compound & symmetry & case & experimental value & theory & calculated band-gap energy [eV] \\
\hline
KNbSe3 & R3m & - & - & HSE06@PBE & 1.05 \\
boron nitride & Fmm2 & - & BN (hexagonal, P63/mmc): band gap 5.96 eV (quasi-direct) & HSE06@PBE & 4.61 \\
CuAu-ordered GaInP2 & P-4m2 & - & GaInP2 (phase not stated): band gap 1.86 eV (lattice-matched to GaAs; varies with ordering) & HSE03 & 1.66 \\
WMo & Cmme & ε$_{biax}$ = +1.6% in the (001) plane, all other strains zero & - & DFT-LDA & 0.00 \\
Sc2Y3B3N8 & Pm & - & - & HSE & 1.56 \\
WMoS4 & - & sheet, +1% biaxial strain in its plane & - & WC & 1.41 \\
SnSi$_7$C$_8$ & P3m1 & ε$_{biax}$ = +1.2% in the (0001) plane & - & HSEsol & 1.76 \\
InGaAlN$_3$ & P3m1 & uniaxial [0001] strain of +3.6% & - & HSE06@PBE & 1.23 \\
tin(IV) oxide & P6$_2$22 & - & SnO2 (P42/mnm): band gap 3.6 eV (300 K, optical) & HSE06@PBE & 3.69 \\
Ga$_3$AlSb$_4$ & Amm2 & - & - & GGA-PBE & 0.00 \\
rock-salt cadmium monosulfide & - & - & CdS (phase not stated): band gap 2.4 eV (direct, bulk) & HSE & 1.25 \\
Pb$_7$GeO$_8$ & Cm & ε$_{biax}$ = +2% in the (001) plane & - & HSE06@PBE & 2.03 \\